DFT results

When NbS in P-6m2 is calculated with DFT (LDA), the volume is 14.9 Å³/atom. In the lab, it shows a volume of 15.55 Å³/atom (diffraction).

When half-Heusler VRuSb is calculated with LDA+SOC, the longitudinal speed of sound in a polycrystal is 5.415 km/s, the transverse speed of sound in a polycrystal is 2.397 km/s and the elastic Debye temperature is 311.0 K.

When LaHgAl3 in I4mm is calculated with AM05, the lowest optical phonon at the zone centre (negative if imaginary) is 56.84 cm⁻¹.

We ran DFT-PBEsol on HgZnSeTe in Amm2 and found that its volume is 24.9 Å³/atom.